Q: What does HISS give for tetragonal Be₂ZnCdSe₄ (No. 82)?
A: The volume is 20.8 Å³/atom.

Task: estimate the DFT-PBEsol result for Sc2Ge (P4/nmm).
Answer: volume 20.0 Å³/atom

Task: estimate the rev-vdW-DF2 result for Zr3S4Se2 (P31m).
Answer: volume 23.6 Å³/atom

Q: What does DFT (LDA) give for hexagonal SnPt₃Ge₂ (No. 191)?
A: The volume is 18.4 Å³/atom.

Q: What does DFT-r2SCAN give for Zn2GeO4 (Cmmm)?
A: The volume is 10.4 Å³/atom.
As measured, Zn2GeO4 (R-3) has a volume of 13.41 Å³/atom (diffraction).

Q: What does DFT-PBEsol give for rhombohedral CaY₂SnO₆ (No. 146)?
A: The volume is 13.7 Å³/atom.

Task: estimate the DFT-PBEsol result for trigonal Rb₂LaAgI₆ (No. 164).
Answer: volume 42.1 Å³/atom

Task: estimate the MACE-MPA-0 (machine-learned potential) result for tetragonal ZnCN₂ (zinc cyanamide) (No. 122) (6 GPa).
Answer: volume 12.3 Å³/atom
Experimentally, ZnCN2 (I-42d) at ambient pressure has a volume of 13.16 Å³/atom (293 K, diffraction).

Task: estimate the r²SCAN-L result for hexagonal Ta₄GeC₂P (No. 187).
Answer: volume 13.9 Å³/atom

Q: What does DFT-PBEsol give for TaV2Pd9 (P-3m1)?
A: The volume is 14.5 Å³/atom.

Q: What does r²SCAN+D3(BJ) give for monoclinic Ti₂Pt₂S₃Se₅ (No. 6) (uniaxial strain ∥ [001]: +2.25%)?
A: The volume is 21.2 Å³/atom.

Task: estimate the r²SCAN+D4 result for orthorhombic Ga₄PAsSb₂ (No. 38).
Answer: volume 24.7 Å³/atom

Task: estimate the PET-OMat-S (machine-learned potential) result for tetragonal AgHg₂AlO₄ (No. 121).
Answer: volume 15.7 Å³/atom

Q: What does DFT-PBEsol give for cubic Sr₇MgSi₄ (No. 215)?
A: The volume is 33.9 Å³/atom.

Q: What does DFT-HSE06 give for hexagonal Na₆AgAuO₂ (No. 187)?
A: The volume is 24.0 Å³/atom.

Q: What does r²SCAN+D3(BJ)+SOC give for tetragonal VNb₂CN₂ (No. 139)?
A: The volume is 10.3 Å³/atom.

Task: estimate the PBEsol+U result for rhombohedral Na₄ZnAsP (No. 160).
Answer: volume 25.5 Å³/atom

Q: What does DFT-PBEsol give for zinc-blende boron nitride?
A: The volume is 5.9 Å³/atom.
In experiments on it, the volume is 5.91 Å³/atom (diffraction).

Task: estimate the HSE06+D3(BJ) result for triclinic InGaSe₂I₂ (No. 1).
Answer: volume 31.2 Å³/atom

Task: estimate the DFT (LDA) result for VCo3Al2 (P4/mmm).
Answer: volume 11.0 Å³/atom

Task: estimate the DFT-r2SCAN result for triclinic MnCoPtNi (No. 2).
Answer: volume 12.9 Å³/atom

Task: estimate the PET-MAD-S 1.6 (machine-learned potential) result for orthorhombic Ti₂Rh₂Co₃Ni (No. 69).
Answer: volume 12.1 Å³/atom

Q: What does MACE-MPA-0 (machine-learned potential) give for hexagonal Rb₂Ga₂SiGe (No. 187) (+3% isotropic strain within the (0001) plane)?
A: The volume is 31.3 Å³/atom.

Task: estimate the DFT-HSE06 result for Ni3Ga2Al (P-3m1).
Answer: volume 11.9 Å³/atom